DFT results

At the PBE level, Zr₃NbN₄ in P-6m2 shows a cell volume per atom of 11.7 Å^3/atom.

According to LDA, HgZnSeTe in R3m has a cell volume per atom of 27.2 Å^3/atom.

According to PET-OMat-S (machine-learned potential), ordered Li₉Sn₂.₅Si₁.₅ in P3m1 has a cell volume per atom of 17.5 Å^3/atom.

In the lab, Pt (Fm-3m) shows a volume of 15.08 Å³/atom (diffraction). At the GFN1-xTB (tight binding) level, fcc platinum shows a cell volume per atom of 17.3 Å^3/atom.

At the PBEsol level, PbSi₃C₂Ge₂ in P3m1 (P = 15 GPa) shows a cell volume per atom of 14.3 Å^3/atom.

According to r2SCAN, MgCd₂BeS₄ in P3m1 has a cell volume per atom of 22.0 Å^3/atom.

At the MACE-MPA-0+D3(BJ) (machine-learned potential) level, In₃GaSe₃S in P3m1 shows a cell volume per atom of 28.2 Å^3/atom.

At the SevenNet-l3i5 (machine-learned potential) level, BeY₂As₂Te in P-6m2 shows a cell volume per atom of 29.1 Å^3/atom.

According to PBEsol, Pb₂Cd₂S₃Se in P3m1 has a cell volume per atom of 30.0 Å^3/atom.

According to LDA, Mo2S3Se in P3m1 (+3.6% uniaxial strain along [1-100]) has a cell volume per atom of 18.0 Å^3/atom.

At the PBEsol level, Ta₅NbN₆ in R3 (P = 3 GPa) shows a cell volume per atom of 12.7 Å^3/atom.

At the r2SCAN level, Ge3SSe2 in Immm shows a cell volume per atom of 21.3 Å^3/atom.

According to rev-vdW-DF2, antimony sulfochloride (SbSCl) in Pnma has a cell volume per atom of 25.0 Å^3/atom.

Measurements on NbC (Fm-3m) find a volume of 11.16 Å³/atom (diffraction). According to MACE-MPA-0 (machine-learned potential), cubic niobium carbide has a cell volume per atom of 11.4 Å^3/atom.

At the PBE level, PtNiAl₂ in Pmn2₁ shows a cell volume per atom of 14.1 Å^3/atom.

According to PBEsol, titanium monosilicide (TiSi) in Cmmm has a cell volume per atom of 14.2 Å^3/atom.

According to rigid-ion Morse (force field), ZrTiO4 in Cm (+1.6% uniaxial strain along [010]) has a cell volume per atom of 13.8 Å^3/atom.

According to MACE-MPA-0 (machine-learned potential), Ba₂ZrNbO₆ in P4/mmm has a cell volume per atom of 14.9 Å^3/atom.

When unstrained PbZrO3 (Amm2) is measured, the volume is 14.36 Å³/atom (diffraction). At the LDA level, lead zirconate (PbZrO₃) in Amm2 (biaxially strained by -0.5% in the (010) plane) shows a cell volume per atom of 14.0 Å^3/atom.

In experiments on unstrained LiAlO2 (P41212), the volume is 10.52 Å³/atom (diffraction). According to PBE+D3(BJ), α-LiAlO2 in R-3m (+1% uniaxial strain along [0001]) has a cell volume per atom of 8.1 Å^3/atom.

At the PBE level, WNbO₄ in Cmmm shows a cell volume per atom of 11.6 Å^3/atom.

At the PBEsol level, ordered In₀.₅Ga₀.₅Sb in P3m1 shows a cell volume per atom of 31.6 Å^3/atom.

According to PBEsol, Ce₃In in Pm-3m (biaxially strained by -0.75% in the (110) plane) has a cell volume per atom of 25.6 Å^3/atom.

At the PET-OMat-S (machine-learned potential) level, Mn₆GaSn in P-6m2 (remark: not the ground state) shows a cell volume per atom of 13.2 Å^3/atom.

According to PW91, HfTiSi4 in Amm2 (-3% biaxial strain in the (001) plane) has a cell volume per atom of 15.0 Å^3/atom.

According to PBE, Pb₂InSbO₆ in P4/mmm has a cell volume per atom of 14.7 Å^3/atom.

According to GFN1-xTB (tight binding), ordered Ge₀.₁₂₅Si₀.₈₇₅ in Cm has a cell volume per atom of 22.3 Å^3/atom.

According to PBE, Sn2CO6 in C2 has a cell volume per atom of 13.6 Å^3/atom.

In the lab, unstrained SnO (P4/nmm) shows a volume of 18.13 Å³/atom (296 K, diffraction). At the PBE+D3(BJ) level, tin monoxide (SnO) in Pmn2₁ (-0.5% uniaxial deformation along [001]) shows a cell volume per atom of 18.5 Å^3/atom.

According to PBEsol, Al₄PN₂Sb in Pmm2 has a cell volume per atom of 16.1 Å^3/atom.

Measurements on CsHgCl3 (Pm-3m) find a volume of 32.20 Å³/atom (diffraction). At the MACE-MPA-0 (machine-learned potential) level, cubic CsHgCl3 in Pm-3m shows a cell volume per atom of 31.6 Å^3/atom.

Experiment gives InBO3 (R-3c) a volume of 10.36 Å³/atom (296 K, diffraction). According to r2SCAN+rVV10, calcite-type indium borate has a cell volume per atom of 10.4 Å^3/atom.